Computed values

At the PBE0 level, CsSCN (space group Pnma) shows a theoretical band gap of 6.17 eV. At the HSEsol level, Al6BeO10 (space group P2_1/c) shows a theoretical band gap of 7.54 eV. According to r2SCANh, 3R-ZrCl2 (space group R3m) has a theoretical band gap of 1.50 eV. According to r2SCAN0, Mg2Pb (space group Fm-3m) (on the r2SCAN structure) has a theoretical band gap of 1.05 eV. At the PBE0 level, GeLi2Zn (space group F-43m) (single point on the r2SCAN geometry) shows a theoretical band gap of 0.94 eV. At the BLYP level, cubic Br4Ti (remark: it relaxed far from the starting structure) shows a theoretical band gap of 2.88 eV. According to vdW-DF-cx, CO3Rb2 (space group P2_1/c) has a theoretical band gap of 3.80 eV. At the B3LYP level, LiMgPO4 (space group Pnma) shows a theoretical band gap of 7.82 eV. At the r2SCAN0 level, double perovskite La2MgO6Ti shows a theoretical band gap of 6.12 eV. According to r2SCANh, CaP2Zn2 (space group P-3m1) has a theoretical band gap of 1.60 eV. According to HSEsol, O3ScSm (space group Pnma) (remark: 4f levels left out) has a theoretical band gap of 6.26 eV. When O3ScSm (Pnma) is measured, the band gap is 5.55 eV (film, ellipsometry). According to PBE0, InPS4 (space group I-4) (single point on the r2SCAN geometry) has a theoretical band gap of 4.20 eV. Experimentally, it has a band gap of 3.44 eV. At the QSGW level, villiaumite (FNa) (single point on the r2SCAN geometry) shows a theoretical band gap of 14.29 eV. As measured, it has a band gap of 11.5 eV (approximate). According to revPBE, β-Ga2Se3 (space group Cc) has a theoretical band gap of 1.08 eV. Measurements on it find a band gap of 2.28 eV (optical absorption edge). At the GGA-PBE level, marcasite-type As2Os shows a theoretical band gap of 0.57 eV. Experimentally, As2Os (Pnnm) has an optical gap of 0.9 eV (298 K, diffuse reflectance). According to MS2, CdO (space group Fm-3m) has a theoretical band gap of 0.00 eV. In the lab, it shows an optical gap of 2.3 eV.